Computed values

Q: What does r²SCAN+D4 give for Hg3 Se2 Te1 in C2?
A: The formation energy from the elements is -0.22 eV/atom.

Task: estimate the r2SCAN meta-GGA result for Ga1 K1 Te2 in I4/mcm.
Answer: formation energy from the elements -0.85 eV/atom

Task: estimate the DFT-LDA result for Au4 Ir1 Pd11 Sb3 Sn13 in P3m1.
Answer: formation energy from the elements -0.43 eV/atom

Q: What does HSE06+D3 give for boron monoselenide in P-3m1?
A: The formation energy from the elements is -0.24 eV/atom.

Q: What does r2SCAN meta-GGA give for Ga5 Os2 Si1 in C2/m (no spin)?
A: The formation energy from the elements is 0.01 eV/atom.

Q: What does r²SCAN+rVV10 give for RuSbAs in Pmn21?
A: The formation energy from the elements is -0.36 eV/atom.

Task: estimate the r2SCAN meta-GGA result for Co2AlB2 in Pmmm.
Answer: formation energy from the elements -0.20 eV/atom

As measured, Fe2SiO4 (Fd-3m) has a formation enthalpy of -1472 kJ/mol (298.15 K).
Q: What does HSE06 hybrid DFT give for gamma-ferrous orthosilicate in Fd-3m?
A: The formation energy from the elements is -2.15 eV/atom.